Q: What does MACE-MPA-0 (machine-learned potential) give for rhombohedral SnZnSSe (No. 160) (remark: doubtful: it relaxed to a cell whose proportions differ from the given one's by over 8%; without LO-TO splitting)?
A: The maximum zone-center phonon frequency (no LO-TO splitting) is 299 cm^-1.

Task: estimate the rev-vdW-DF2 result for Pt2GaBi (Pmmn) (remark: without LO-TO splitting).
Answer: maximum zone-center phonon frequency (no LO-TO splitting) 220 cm^-1

Task: estimate the PET-OMat-S (machine-learned potential) result for rhombohedral GdY (No. 166) (remark: not the ground state; without LO-TO splitting).
Answer: maximum zone-center phonon frequency (no LO-TO splitting) 96 cm^-1

Q: What does MACE-MPA-0 (machine-learned potential) give for hexagonal Ti6CoCu (No. 187) (remark: without LO-TO splitting)?
A: The maximum zone-center phonon frequency (no LO-TO splitting) is 245 cm^-1.

Q: What does SevenNet-0 (machine-learned potential) give for monoclinic Cd3Hg3S4Se2 (No. 8) (remark: without LO-TO splitting)?
A: The maximum zone-center phonon frequency (no LO-TO splitting) is 263 cm^-1.

Task: estimate the MEAM (force field) result for B2 LiMg (Pm-3m) (remark: without LO-TO splitting).
Answer: maximum zone-center phonon frequency (no LO-TO splitting) 275 cm^-1

Task: estimate the DFT-LDA result for rhombohedral ZnSiN2 (No. 160) (remark: without LO-TO splitting).
Answer: maximum zone-center phonon frequency (no LO-TO splitting) 1019 cm^-1

Q: What does GGA-PBEsol give for cubic HfN (No. 225) (on the lattice of NbN) (remark: without LO-TO splitting)?
A: The maximum zone-center phonon frequency (no LO-TO splitting) is 605 cm^-1.

Task: estimate the vdW-DF-cx result for hexagonal Ta2VC3 (No. 174) (remark: without LO-TO splitting).
Answer: maximum zone-center phonon frequency (no LO-TO splitting) 817 cm^-1

Q: What does PET-MAD-S 1.6 (machine-learned potential) give for Al3P2As (Pmm2) (+3.6% shear strain between [001] and [100]) (remark: without LO-TO splitting)?
A: The maximum zone-center phonon frequency (no LO-TO splitting) is 461 cm^-1.

Task: estimate the GGA-PBEsol result for cubic perovskite BaTiO3 (-0.8% biaxial strain in the (001) plane) (remark: without LO-TO splitting).
Answer: maximum zone-center phonon frequency (no LO-TO splitting) 479 cm^-1
In the lab, unstrained BaTiO3 (tetragonal perovskite, P4mm) shows a highest zone-centre phonon of 520 cm⁻¹ (powder, 300 K, Raman spectroscopy).

Q: What does MACE-MPA-0 (machine-learned potential) give for spinel Y2ZnSe4 (remark: without LO-TO splitting)?
A: The maximum zone-center phonon frequency (no LO-TO splitting) is 215 cm^-1.

Q: What does PET-MAD-S 1.6 (machine-learned potential) give for orthorhombic ordered Si0.5Sn0.5 (No. 51) (-0.8% biaxial strain in the (001) plane) (remark: without LO-TO splitting)?
A: The maximum zone-center phonon frequency (no LO-TO splitting) is 438 cm^-1.

Task: estimate the GGA-PBEsol result for HgZnTe2 (P-4m2) (remark: without LO-TO splitting).
Answer: maximum zone-center phonon frequency (no LO-TO splitting) 173 cm^-1

Q: What does PET-OMat-S (machine-learned potential) give for trigonal CoPtCu (No. 156) (remark: without LO-TO splitting)?
A: The maximum zone-center phonon frequency (no LO-TO splitting) is 253 cm^-1.

Task: estimate the PET-OMat-S (machine-learned potential) result for GaInN2 (P3m1) (at 0.5 GPa) (remark: without LO-TO splitting).
Answer: maximum zone-center phonon frequency (no LO-TO splitting) 625 cm^-1

Q: What does SevenNet-l3i5 (machine-learned potential) give for MgGa2O4 (I4/mmm) (remark: without LO-TO splitting)?
A: The maximum zone-center phonon frequency (no LO-TO splitting) is 826 cm^-1.
As measured, MgGa2O4 (alloy, Fd-3m) has a highest zone-centre phonon of 744 cm⁻¹ (Raman).

Task: estimate the DFT-LDA result for Pb2SnI6 (P-3m1) (+3% biaxial strain in the (0001) plane) (remark: without LO-TO splitting).
Answer: maximum zone-center phonon frequency (no LO-TO splitting) 147 cm^-1

Q: What does MACE-MPA-0 (machine-learned potential) give for rhombohedral BiRuFe2O6 (No. 146) (remark: without LO-TO splitting)?
A: The maximum zone-center phonon frequency (no LO-TO splitting) is 529 cm^-1.

Q: What does SevenNet-0 (machine-learned potential) give for tetragonal KBa4P3O (No. 140) (remark: without LO-TO splitting)?
A: The maximum zone-center phonon frequency (no LO-TO splitting) is 382 cm^-1.

Q: What does MACE-MPA-0 (machine-learned potential) give for rhombohedral Li2ZrWO6 (No. 146) (remark: without LO-TO splitting)?
A: The maximum zone-center phonon frequency (no LO-TO splitting) is 878 cm^-1.

Task: estimate the MACE-MPA-0 (machine-learned potential) result for orthorhombic Ni3Ag (No. 65) (remark: without LO-TO splitting).
Answer: maximum zone-center phonon frequency (no LO-TO splitting) 266 cm^-1

Q: What does PBE+D3(BJ) give for monoclinic ZrCl4 (No. 13) (-1.2% uniaxial strain along [100]) (remark: without LO-TO splitting)?
A: The maximum zone-center phonon frequency (no LO-TO splitting) is 397 cm^-1.

Q: What does MACE-MPA-0 (machine-learned potential) give for orthorhombic NbRu2IrO8 (No. 44) (remark: without LO-TO splitting)?
A: The maximum zone-center phonon frequency (no LO-TO splitting) is 694 cm^-1.